When rutile OsO₂ is calculated with MACE-MPA-0 (machine-learned potential), the cell volume per atom is 11 Å^3/atom. In the lab, it shows a volume of 10.75 Å³/atom (diffraction).

When ScInAlN₃ in P3m1 (+2% uniaxial strain along [0001]) is calculated with PBEsol on HSE06 bands + SOC, the directionally averaged electron mobility at room temperature is 181.7 cm²/(V s), the electron mobility along the stress direction at room temperature is 176.8 cm²/(V s), the average electron mobility perpendicular to the stress at room temperature is 184.1 cm²/(V s), the directionally averaged hole mobility at room temperature is 57.33 cm²/(V s), the 300 K mobility of holes in the loading direction is 39.93 cm²/(V s) and the mean transverse hole mobility μh (⊥ loading axis, T = 300 K) is 66.02 cm²/(V s).

When cubic diamond (C) (+1.6% uniaxial strain along [001]) is calculated with DFT-PBEsol (remark: without LO-TO splitting), the maximum zone-center phonon frequency (no LO-TO splitting) is 1293 cm⁻¹. In the lab, unstrained C (diamond, Fd-3m) shows a highest zone-centre phonon of 1332 cm⁻¹ (single crystal, Raman).

We ran DFT-PBEsol on Ti2ScN in P63/mmc (remark: without LO-TO splitting) and found that its maximum zone-center phonon frequency (no LO-TO splitting) is 566 cm⁻¹.

When wurtzite AlN in P63mc (at 6 GPa) is calculated with PET-OMAD-S (machine-learned potential), the average lattice thermal conductivity at room temperature is 356.3 W/(m·K), the lattice contribution to the thermal conductivity normal to the c axis at room temperature is 369.4 W/(m·K), the κL along the c axis at room temperature is 330.1 W/(m·K) and the mean κ_lat of the monoisotopic crystal at room temperature is 356.8 W/(m·K). Measurements on AlN (P63mc) at ambient pressure find a thermal conductivity of 285 W/(m K) (295 K) and a thermal conductivity of 285 W/(m K) (300 K). Measurements on AlN (hexagonal, P63mc) at ambient pressure find a thermal conductivity of 285 W/(m K).

We ran DFT-PBEsol on wurtzite InN in P6₃mc (+3.6% uniaxial strain along [11-20], other dimensions held) and found that its E_strained − E_unstrained is 12.23 meV atom⁻¹ and its σ_uniaxial (tensile > 0) is 7.305 GPa.

We ran DFT-r2SCAN on ordered Nb₀.₅Ta₀.₅Mo in Fm3̄m and found that its D(E) averaged from about 0.2 eV below to about 0.2 eV above EF is 0.580 states/eV per atom, its free-carrier plasma energy averaged over all directions is 8.093 eV and its direction-averaged ρλ is 6.778 10⁻¹⁶ Ω m².

We ran PET-MAD-S 1.6 (machine-learned potential) on CuTiS₂ in P3̄m1 and found that its ΔEf is -1.1 eV atom⁻¹.

We ran LDA (VWN) on A15 V₃Co (remark: doubtful) and found that its D(E) averaged from about 0.2 eV below to about 0.2 eV above EF is 0.784 states/eV per atom.

When AuCuSn2 in P-3m1 is calculated with PET-MAD-S 1.6 (machine-learned potential), the cell volume per atom is 21 Å^3/atom.

When Pd2AgSn in P-6m2 is calculated with DFT-PBEsol, the cell volume per atom is 19 Å^3/atom.

We ran PET-OMat-S (machine-learned potential) on Al2AsSb in P-4m2 (remark: doubtful) and found that its average lattice thermal conductivity at room temperature is 36.38 W/(m·K), its lattice contribution to the thermal conductivity normal to the c axis at room temperature is 38.29 W/(m·K), its κL along the c axis at room temperature is 32.55 W/(m·K) and its mean κ_lat of the monoisotopic crystal at room temperature is 36.99 W/(m·K).